Computed values

DFT (PBEsol) predicts that a 2D sheet of Al1 Ga5 S3 Se3 (remark: doubtful) has an electron affinity of 3.72 eV. AM05 gives LaSi2TaO8 (I-4m2) a calculated widest gap near the Fermi level of 2.878 eV and a calculated gap between filled and empty levels of 2.878 eV. DFT (PBEsol) gives a neutral Be vacancy in wurtzite BeO (P63mc) (36-atom cell) a net spin moment of the cell of 2 μB and a largest spin moment on one atom of 0.318 μB. DFT (PBE) gives ordered W0.75Mo0.25Si2 (No. 65) a density of states within about 0.4 eV of the Fermi level of 0.132 states/eV per atom. vdW-DF2 predicts that a sheet of WMoS2Te2 (Cm) (2 layers) (remark: doubtful) has a work function of 3.47 eV. Experiment gives La1 Mn1 Si2 (Cmcm) an ordered moment of 2.07 μB (for Mn, 2 K, neutron powder diffraction). r2SCAN meta-GGA gives La1 Mn1 Si2 (No. 63) a density of states within about 0.2 eV of the Fermi level of 0.539 states/eV per atom, a spin polarisation near the Fermi level of -8.78 % and a largest spin moment on one atom of 3.219 μB. DFT (PBEsol) predicts that the neutral tellurium self-interstitial (Te_{i}) in Pd1 Te2 (No. 205) (in the tellurium-rich limit, using a cell of 24 atoms) (remark: doubtful) has a formation energy of 3.97 eV. PBE+D2 gives ordered In0.4Ga0.2Al0.4P0.4As0.6 (No. 6) (remark: doubtful: it includes the strain energy of another functional's geometry) a formation energy of -0.26 eV per atom. revPBE gives mercury incorporated on the sodium sublattice (Hg_{Na}) in Cl3 K2 Na1 (No. 164) (1/4 substitution) (remark: doubtful: it includes the strain energy of another functional's geometry) a substitution energy of 3.29 eV. PET-OMAD-S (machine-learned potential) gives Ge2 Si6 V1 W3 (No. 12) a bulk modulus of 199 GPa. DFT (PBE) predicts that the (110) face of Mg1 Sr1 (No. 221) (17.8 Å slab) has a mean distance to the nearest neighbour of 3.543 Å, a distance between the film's outermost nuclei of 14.94 Å and a shortest distance between two atoms of 3.474 Å. PET-OMAD-S+D3(BJ) (machine-learned potential) predicts that a 2D sheet of Pt1 S2 (No. 164) (1 layer thick) has a cleavage energy of 0.91 J/m².